monoclinic InAlGe2O7 [C2/m] / DFT-PBEsol / energy at which optical absorption first reaches 10 per micrometre 4.181 eV / reflectivity R(λ = 589 nm) 11.38 % / optical constant n at 589 nm 2.018 / Im(ñ) at 589 nm 0.000 / optical constant n at 193 nm 2.145 / Im(ñ) at 193 nm 0.623
Ni6Ag2SnPb11 [Pm] / MACE-MPA-0 (machine-learned potential) / lowest zone-center optical phonon frequency (negative if imaginary) 32.85 cm^-1
tetragonal Au5CoNi2 [I4/mmm] / DFT-PBEsol / mean atomic volume 14.7 Å³/atom
Sn4GePb3 [P3m1] / DFT-PBEsol / mean atomic volume 35.5 Å³/atom
SiSe3 [P21/m] / DFT (LDA) (remark: doubtful: it includes the strain energy of another functional's geometry) / enthalpy of formation -0.08 eV atom⁻¹
Zn2HgTe3 [P1], -1.2% uniaxial strain along [001] / DFT-r2SCAN / longest Hg–X distance (X = first-shell neighbor) 3.208 Å / mean strain normal to the load axis 0.465 %
cubic Sr3WO6 [Fm-3m] / DFT-PBEsol / computed lowest direct band-gap energy E_dir 2.829 eV
Mg3Y3Au2Cu [P-62m], +2.4% biaxial strain in the (11-20) plane / DFT-r2SCAN / unit-cell parameter a 7.674 Å / cell length c 4.103 Å / calculated density 6.491 g/cm^3 / average distance from each atom to its closest neighbor 2.865 Å / minimum distance from Cu to its nearest neighbors 2.706 Å / longest Cu–X distance (X = first-shell neighbor) 2.755 Å
tetragonal Au4Ge [I4/m], constrained to the Au4Sn lattice / DFT-r2SCAN / average distance from each atom to its closest neighbor 2.949 Å / average Ge-site bond length (12 nearest neighbors) 2.973 Å
UO2Cl2 [R-3m] / SevenNet-l3i5+D3(BJ) (machine-learned potential) / incompressibility 38 GPa
monoclinic Ta5Cr2 [C2/m], constrained to the Ta5Mo2 lattice / DFT-PBEsol / Debye temperature from elastic constants 252.3 K
orthorhombic MnFe3PtNi3 [Imm2] / PET-OMat-S (machine-learned potential) (remark: without LO-TO splitting) / highest optical phonon frequency at Γ 272 cm^-1
tetragonal Cu2ZnGeTe4 [I-4], pressure: 1.5 GPa / DFT-PBEsol / mean atomic volume 25.9 Å³/atom
monoclinic C4H10N2S4 [P2_1/c] / HSE06+D3(BJ) / computed lowest direct band-gap energy E_dir 1.627 eV / hole effective mass (harmonic mean over directions) 1.302 mₑ
tetragonal MoIrCo6 [P4/mmm] / DFT (LDA) (remark: doubtful: it includes the strain energy of another functional's geometry) / enthalpy of formation -0.01 eV atom⁻¹
tetragonal Ga2PAs [P-4m2] / PBE0@PBE / computed lowest direct band-gap energy E_dir 2.623 eV [measured: GaP0.5As0.5 (alloy, F-43m): smallest direct gap = 2.04 eV (polycrystal, 1e+17 carriers per cm³, 300 K, electroreflectance)]
monoclinic Cs2Hg2Te3 [C2/m] / r2SCAN+D3(BJ) (remark: doubtful: it includes the strain energy of another functional's geometry) / enthalpy of formation -0.67 eV atom⁻¹
monoclinic LaAlTiO5 [C2/c] / DFT-HSE06 / unit-cell parameter a 6.844 Å / cell length b 8.941 Å / cell length c 7.114 Å / calculated density 4.880 g/cm^3 / average distance from each atom to its closest neighbor 1.875 Å / β (conventional cell) 113.3 °
columbite-type SnO2, +2.4% [001] uniaxial strain / rigid-ion Morse (force field) / mean atomic volume 12.0 Å³/atom [measured: unstrained SnO2 (P42/mnm): volume = 11.91 Å³/atom (diffraction)]
rhombohedral Hf2In2C [R-3m] / PET-MAD-S 1.6 (machine-learned potential) / stiffness matrix element C44 33.00 GPa / ν (Hill average) 0.257 / polycrystalline P-wave velocity 4.091 km/s / shear sound speed (polycrystalline) 2.341 km/s / Debye temperature from elastic constants 288.9 K
monoclinic Sr3CuMoO6 [C2/c] / DFT-PBEsol / enthalpy of formation -2.34 eV atom⁻¹
orthorhombic WTi3O8 [Immm], +2.4% biaxial strain parallel to (001), zero out-of-plane strain / DFT-PBEsol / spin polarization ratio near the Fermi energy 19.96 % / max. atomic spin moment ms 0.422 μB
orthorhombic CaAu5Ge2 [Immm] / DFT-HSE06 / computed bandgap energy 0.00 eV
tetragonal Ba2Ni2Pd2Sb3 [I-4m2] / DFT-PBEsol / stiffness matrix element C33 124.5 GPa / stiffness matrix element C44 24.70 GPa / ν (Hill average) 0.333 / polycrystalline P-wave velocity 3.880 km/s / shear sound speed (polycrystalline) 1.942 km/s / Debye temperature from elastic constants 226.1 K
orthorhombic CdZnSnO4 [Pmma], -1% [001] uniaxial strain / DFT-r2SCAN / computed bandgap energy 1.11 eV
rhombohedral Ag5PdAl9 [R3], +3.6% biaxial strain parallel to (10-10), zero out-of-plane strain / r2SCAN+D3(BJ)-ATM / average DOS within approximately ±0.4 eV of the Fermi level 0.293 states/eV per atom
Fe5Hg [Cmmm] / DFT-r2SCAN / mean atomic volume 13.3 Å³/atom
monoclinic NbSn2S6 [C2/m], constrained to the VSn2S6 lattice / DFT-r2SCAN / average DOS within approximately ±0.2 eV of the Fermi level 0.211 states/eV per atom
CdI2-type MgI2 / r2SCAN+rVV10 / computed bandgap energy 4.06 eV
orthorhombic Ag5Al7 [Amm2] / MACE-MPA-0 (machine-learned potential) / lowest zone-center optical phonon frequency (negative if imaginary) 57.42 cm^-1
monoclinic CrOF2 [C2/c] / DFT-r2SCAN / magnetic moment per atom 0.50 μB/atom
tetragonal Hg4SSe2Te [I-42m] / PET-MAD-S 1.6 (machine-learned potential) / stiffness matrix element C44 20.47 GPa / ν (Hill average) 0.373 / polycrystalline P-wave velocity 2.867 km/s / shear sound speed (polycrystalline) 1.290 km/s / Debye temperature from elastic constants 139.2 K